barium molybdenum oxide BaMoO4 in I41/amd, #141 / PET-MAD-S 1.6 (machine-learned potential) / B_0 58 GPa; vs lab value: BaMoO4 (scheelite, I41/a): bulk modulus 56 GPa (high-pressure synchrotron powder X-ray diffraction)
Cu3SbS4 in Amm2, Imm2 order / BLYP (remark: doubtful: a label or description may not fit the structure that was computed) / density of electronic states g(E) within roughly 0.4 eV on either side of the Fermi level 0.523 states/eV per atom